crystal & symmetry & system & experiment & functional & volume [Å³/atom] \\
\hline
Ni2VTe3 & P63/mmc & - & - & DFT (r2SCAN) & 20.3 \\
monoclinic LaPt2Ge2 & P21/c & - & - & DFT (r2SCAN) & 19.5 \\
Sc5Co2Ir & I4/mcm & - & - & DFT (r2SCAN) & 18.4 \\
Ca7Zn24PtO32 & P1 & - & - & B3LYP & 13.4 \\
Sr23BeHf4O32 & Cm & - & - & DFT (PBEsol) & 16.9 \\
Tm5MgIn3 & P63/mcm & - & - & DFT (r2SCAN) & 26.0 \\
BeGeSb2 & I-42d & - & - & r2SCAN+rVV10 & 25.1 \\
Ba3SbBO3 & P63/mmc & - & - & r2SCAN+rVV10 & 24.4 \\
Ba5Sb2O2 & Ima2 & - & - & DFT (r2SCAN) & 35.2 \\
Zr4Ru7Ge6 & Im-3m & - & - & DFT (r2SCAN) & 15.8 \\
Y8Sc7CrO24 & P-1 & - & - & r2SCAN0 & 11.9 \\
Nd2Ga2Sb & R-3m & - & - & DFT (r2SCAN) & 26.4 \\
rock-salt SrTe & - & - & - & r2SCAN+rVV10 & 37.1 \\
Cr2B3 & Cmcm & - & volume = 8.10 Å³/atom (diffraction) & DFT (r2SCAN) & 8.1 \\
Ti4NbGe3 & P-31m & - & - & DFT (r2SCAN) & 16.4 \\
Zr3GaC & Cmcm & - & - & DFT (r2SCAN) & 17.8 \\
SrZr5O11 & P21/c & - & - & DFT (r2SCAN) & 14.6 \\
MgPtO3 & R-3 & - & - & DFT (r2SCAN) & 10.8 \\
PaRu2Al & P4/mmm & - & - & DFT (r2SCAN) & 16.7 \\
Ba4MgSi2N6 & Fddd & - & - & hybrid DFT (HSE06) & 17.5 \\
ZrAuAl & P63mc & - & - & DFT (r2SCAN) & 18.8 \\
alpha-ZnP2 & - & - & volume = 19.82 Å³/atom (diffraction) & DFT (r2SCAN) & 19.6 \\
Li4P2O7 & P-1 & - & Li4P2O7 (P21/c): volume = 10.96 Å³/atom (diffraction) & hybrid DFT (HSE06) & 11.0 \\
ZnH6C5O4 & P2/c & - & volume = 9.66 Å³/atom (293 K, diffraction) & r2SCAN+rVV10 & 9.1 \\
SrZnFe(PO4)2 & P-1 & - & - & hybrid DFT (HSE06) & 12.1 \\
AlZr8Ge7O32 & I-4 & - & - & hybrid DFT (HSE06) & 10.4 \\
PbVTeO6 & P-31c & - & - & r2SCAN+U & 13.8 \\
BaLaSn & I4/mmm & - & - & r2SCAN+rVV10 & 39.6 \\
Ca2ScPt7As3 & I-4m2 & - & - & r2SCAN+rVV10 & 18.1 \\
Ga2AsSe & P4/mmm & - & - & DFT (PBEsol) & 19.1 \\
K3NaHf2Se6 & C2/m & without spin polarization & - & r2SCAN+rVV10 & 26.4 \\
Ni6O7 & P-1 & - & - & r2SCAN+U & 9.5 \\